Computed values

Ni2Pt2GeSi3 [Pm], at 5 GPa by PET-MAD-S 1.6 (machine-learned potential) -> volume 13.5 Å³ per atom
ZnTiSb2 [R3m] by PBE -> volume 30.3 Å³ per atom
Na6CTe [Pmmm] by PBEsol -> volume 31.4 Å³ per atom
4H-elemental silicon by PBE -> volume 20.5 Å³ per atom [experimental value: Si (Fd-3m): volume 20.02 Å³/atom (diffraction)]